Simulation summary

Hg3SbI3 in Pm; DFT (PBEsol); formation enthalpy: -0.32 eV atom⁻¹
Ca4S2SeTe in No. 47; r2SCAN meta-GGA; formation enthalpy: -2.23 eV atom⁻¹
AsMgPt in No. 216; SCAN; formation enthalpy: -0.81 eV atom⁻¹
Sc2Te in I4/mmm; DFT (PBEsol); formation enthalpy: -0.86 eV atom⁻¹
AlCo2Fe in No. 123; r2SCAN meta-GGA; formation enthalpy: -0.38 eV atom⁻¹ [experiment: AlCo2Fe (alloy, Pm-3m): formation enthalpy -90 kJ/mol (298 K, high-temperature direct synthesis calorimetry)]
AgAsO4Zn in No. 63; DFT (PBEsol); formation enthalpy: -1.05 eV atom⁻¹
CHf2Ti2 in No. 164; WC (remark: doubtful: it includes the strain energy of another functional's geometry); formation enthalpy: -0.32 eV atom⁻¹
HfNa2S3SeZn in No. 8; DFT-LDA (remark: doubtful: it includes the strain energy of another functional's geometry); formation enthalpy: -1.13 eV atom⁻¹
Pt3SSe5 in P3m1; HSE06+D3(BJ) (remark: doubtful: it relaxed to a cell whose proportions differ from the given one's by over 8%); formation enthalpy: -0.47 eV atom⁻¹
N3SiTi4 in No. 166; vdW-DF3-opt2; formation enthalpy: -1.62 eV atom⁻¹
Al4Co5Pb in No. 123; DFT-LDA (remark: doubtful: it includes the strain energy of another functional's geometry); formation enthalpy: -0.31 eV atom⁻¹
Bi2InP2Tl3 in No. 5; optB88-vdW (remark: doubtful: it includes the strain energy of another functional's geometry); formation enthalpy: 0.20 eV atom⁻¹
InScSeTe2 in R-3m; r2SCAN+rVV10; formation enthalpy: -0.97 eV atom⁻¹
K2Mg3P4Pb in No. 21; r2SCAN meta-GGA; formation enthalpy: -0.54 eV atom⁻¹
Sc2HfZrTi4Sb4 in Amm2; DFT (PBEsol); formation enthalpy: -0.70 eV atom⁻¹
Mo2S2SeTe in No. 156; r2SCAN+rVV10; formation enthalpy: -0.53 eV atom⁻¹
CNZr2 in No. 51; r2SCAN meta-GGA; formation enthalpy: -1.38 eV atom⁻¹
MgPd2Zr in No. 225; r2SCAN meta-GGA; formation enthalpy: -0.71 eV atom⁻¹
Ir2PtNi in I-4m2; HSE06 hybrid DFT; formation enthalpy: 0.06 eV atom⁻¹
CdGeO4Pb in No. 26; SCAN+rVV10; formation enthalpy: -1.08 eV atom⁻¹
Al4Rh3W in No. 47; HSE06 hybrid DFT; formation enthalpy: -0.92 eV atom⁻¹
Al2CuRu in No. 65; MACE-MPA-0 (machine-learned potential); formation enthalpy: -0.54 eV atom⁻¹
Cs5AuO2Se in P4/mmm; HSE06 hybrid DFT; formation enthalpy: -1.03 eV atom⁻¹
Al9Nb2Ta in No. 69; r2SCAN meta-GGA; formation enthalpy: -0.45 eV atom⁻¹